Computed values

| formula | symmetry | theory | volume [Å³/atom] | observed |
|---|---|---|---|---|
| C12H14Br2SiZr | C2/c | r2SCAN+rVV10 | 11.5 | - |
| orthorhombic SrNiSn₃ | Pmn2₁, orthorhombic | r2SCAN meta-GGA | 24.8 | SrNiSn3 (I4mm): volume 24.44 Å³/atom (diffraction) |
| Ba3PuZr2O9 | P-3m1 | r2SCAN+U | 15.6 | - |
| tetragonal Mg₂TiSn | P4/mmm, tetragonal | r2SCAN meta-GGA | 20.1 | - |
| hexagonal HfRuGe | P6̄2m, hexagonal | r2SCAN meta-GGA | 16.2 | - |
| ScPt5 | C2/m | r2SCAN meta-GGA | 15.7 | - |
| monoclinic SmAg(C₂O₄)(SO₄)·2H₂O | P2₁/c, monoclinic | r2SCAN+rVV10 | 10.4 | - |
| hexagonal Zr₃RhPtAuZn₃ | P6̄, hexagonal | r2SCAN meta-GGA | 17.4 | - |